Calculated properties

Compound & Symmetry & System & Method & Remark & Result & experiment \\
\hline
NiSiP2 & P-4m2, no. 115 & - & revTPSS & - & density of states within about 0.2 eV of the Fermi energy 0.381 states/eV per atom; average band velocity magnitude at EF 5.184 10⁵ m/s & - \\
Ti5Co & P4/mmm, no. 123 & - & r²SCAN+rVV10 & - & net spin moment 0.06 μB per atom & - \\
Ge5Si & P3m1, no. 156 & +1.6% uniaxial deformation along [0001] & Tersoff (force field) & - & ΔE vs. the undeformed cell 2.727 meV/atom; longitudinal stress in uniaxial tension (+) or compression (−) 2.455 GPa & - \\
MgMoCl6 & R-3 & - & DFT (PBEsol) & - & formation energy -1.23 eV atom⁻¹ & - \\
ordered In0.75Al0.25As0.5Sb0.5 & Cmm2, no. 35 & -1% uniaxial deformation along [010] & SevenNet-l3i5 (machine-learned potential) & - & mean atomic volume 31.1 Å³ per atom & - \\
CrMo3Ru2 & R-3m, no. 166 & (11-20) in-plane biaxial strain of -2.4% & DFT (PBEsol) & - & mean atomic volume 14.0 Å³ per atom & - \\
NbAu & Pmma, no. 51 & - & DFT (r2SCAN) & - & mean atomic volume 17.3 Å³ per atom & - \\
TiNb2Ga & P42/mmc, no. 131 & - & MACE-MPA-0 (machine-learned potential) & - & Hill shear modulus 58.02 GPa; aggregate Young's modulus Y (VRH) 151.0 GPa; C11 253.1 GPa; C12 72.38 GPa; C13 74.96 GPa; C33 196.6 GPa & - \\
NiPt & C2/m & - & PBEsol+DMFT & - & largest persistent d-electron local moment in the paramagnet 0.523 μ_B; largest instantaneous d-shell magnetic moment 1.056 μ_B; m*/m_band 2.359 & - \\
Ca2ZnGa & Fm-3m & - & vdW-DF3-opt1 & without LO-TO splitting & top zone-centre optical mode 195 1/cm & - \\
Rh2Cu3 & I4/mmm & - & DFT (r2SCAN) & - & crystallographic density Dx 10.47 g/cm3; mean distance to the closest neighbouring atom 2.570 Å; cell length a 2.647 Å; lattice constant c 17.94 Å; Cu-site bond length averaged over the 12 nearest neighbours 2.601 Å & - \\
ZrTa2C & Cmmm, no. 65 & +2% biaxial (001) strain at constant perpendicular cell length & HISS & - & density of states within about 0.2 eV of the Fermi energy 0.471 states/eV per atom; average band velocity magnitude at EF 4.661 10⁵ m/s; ΔE vs. the undeformed cell 20.41 meV/atom; avg. in-plane stress (+ = tension) 9.481 GPa & - \\
In2MnSnS4 & I-42m & - & r²SCANh & - & largest on-site spin moment 4.454 μ_B & - \\
MoSi2-type Au2Al & - & (110) in-plane biaxial strain of +1% & DFT (r2SCAN) & - & frequency of the lowest Γ-point optical mode (negative values denote imaginary frequencies) 75.65 1/cm & - \\
Sr2IrCd & Cm, no. 8 & +2.25% biaxial (001) strain at constant perpendicular cell length & hybrid DFT (HSE06) & - & density of states within about 0.2 eV of the Fermi energy 0.629 states/eV per atom; average band velocity magnitude at EF 4.498 10⁵ m/s; ΔE vs. the undeformed cell 12.13 meV/atom; avg. in-plane stress (+ = tension) 2.328 GPa & - \\
ordered Mg0.8Zn0.2O & I4/mmm, no. 139 & under 12 GPa pressure & hybrid DFT (HSE06) & - & theoretical smallest direct gap 6.082 eV & - \\
Ti3Ge & Pm-3m, no. 221 & - & r²SCAN+rVV10 & - & density of states within about 0.2 eV of the Fermi energy 1.073 states/eV per atom; average band velocity magnitude at EF 2.595 10⁵ m/s & - \\
BiSbTi4O11 & Cm & - & BEEF-vdW & - & mean atomic volume 12.7 Å³ per atom & - \\
BiGaTe3 & Cmc21, no. 36 & - & optB88-vdW & doubtful & electron effective mass 0.29 m0 & - \\
AgHg2InS4 & I-42m, no. 121 & +2% uniaxial deformation along [001] & DFT (r2SCAN) & - & mean atomic volume 25.4 Å³ per atom & - \\
Cs2CoS2F & P-3m1, no. 164 & +2.25% uniaxial deformation along [0001] & DFT (PBEsol) & doubtful & average high-frequency dielectric constant 9.210; isotropically averaged refractive index n(λ → ∞) 3.035 & - \\
PdSn2 & Fm-3m, no. 225 & - & DFT (LDA) & - & formation energy -0.45 eV atom⁻¹ & PdSn2 (I41/acd): formation enthalpy -150 kJ/mol (at 300 K, by direct drop calorimetry) \\
RhCu2Al & P4/mmm & - & DFT (PBEsol) & - & density of states within about 0.2 eV of the Fermi energy 0.263 states/eV per atom; average band velocity magnitude at EF 6.729 10⁵ m/s; Hill shear modulus 83.41 GPa; aggregate Young's modulus Y (VRH) 217.6 GPa; C11 251.1 GPa; C12 174.7 GPa & - \\
AsSeCl & P3m1, no. 156 & - & PET-MAD-S 1.6+D3(BJ) (machine-learned potential) & without LO-TO splitting & top zone-centre optical mode 279 1/cm & - \\
CrB-type YSi & Cmcm & -1.6% uniaxial strain along [100] & AM05 & - & density of states within about 0.2 eV of the Fermi energy 0.559 states/eV per atom; average band velocity magnitude at EF 4.207 10⁵ m/s & - \\
CaLaInSn & F-43m, no. 216 & - & BEEF-vdW & - & bulk elastic modulus 40 GPa & - \\
Nb2Al & I4/mmm, no. 139 & - & PBEsol+SOC & - & density of states within about 0.2 eV of the Fermi energy 1.046 states/eV per atom; average band velocity magnitude at EF 2.836 10⁵ m/s & - \\
MoCu2 & P4/mmm, no. 123 & - & DFT (PBEsol) & doubtful & average band velocity magnitude at EF 4.442 10⁵ m/s & - \\
Sr2TeH2 & I4/mmm, no. 139 & - & PBEsol on HSE06 bands with spin–orbit coupling & - & electron mobility averaged over all directions at 300 K 80.85 cm² V⁻¹ s⁻¹; electron mobility in the ab plane at 300 K 76.97 cm² V⁻¹ s⁻¹; electron mobility (∥ c, 300 K) 88.61 cm² V⁻¹ s⁻¹ & - \\
Ba4SrAu2S7O & Cm, no. 8 & (100) in-plane biaxial strain of +3% & r²SCAN+SOC & - & theoretical smallest direct gap 0.612 eV & - \\
ZnTiN2 & I-42d & - & PBE0 & - & theoretical smallest direct gap 4.436 eV & - \\
Zr4InO2S & P-6m2, no. 187 & - & r²SCAN+D3(BJ)-ATM & - & density of states within about 0.2 eV of the Fermi energy 0.509 states/eV per atom & - \\